orthorhombic Ba1 Cu1 S3 Y1 (Cmcm, no. 63), applied [001]–[010] shear of +2.25% by HSE06 => calculated energy gap 2.15 eV
orthorhombic Mo2 Pb3 Sb1 (Fmm2, no. 42), at the lattice parameters of Mo2Sn3Sb by HSE06 => average DOS within approximately ±0.2 eV of the Fermi level 0.350 states/eV per atom
tetragonal Ca1 Fe1 O2 (P4/mmm, no. 123), at the lattice parameters of CaCuO2 by PBEsol => net spin moment 0.73 Bohr magnetons per atom
monoclinic ordered Sc0.5In0.25Al0.25N (P2/m, no. 10) by mTASK => calculated energy gap 2.37 eV
NBrCl (P-1), +2.4% biaxial strain in the (100) plane, other dimensions held by rVV10 => wavenumber of the lowest-lying optical phonon at the Brillouin zone centre (negative if imaginary) 34.60 cm-1
monoclinic I6 Sr2 Zn1 (C2/m, no. 12) by PBEsol (remark: doubtful: it includes the strain energy of another functional's geometry) => formation enthalpy -1.46 eV per atom
WCo8 (I4/mmm) by PET-OMat-S (machine-learned potential) (remark: without LO-TO splitting) => highest phonon wavenumber at q = 0 (without LO–TO splitting) 264 cm-1
tetragonal Ga1 La1 Ni1 (P4/nmm, no. 129) by PBEsol => cell volume per atom 19.1 Å3/atom; vs experimental value: Ga1 La1 Ni1 (P21/c): volume = 20.64 Å³/atom (diffraction)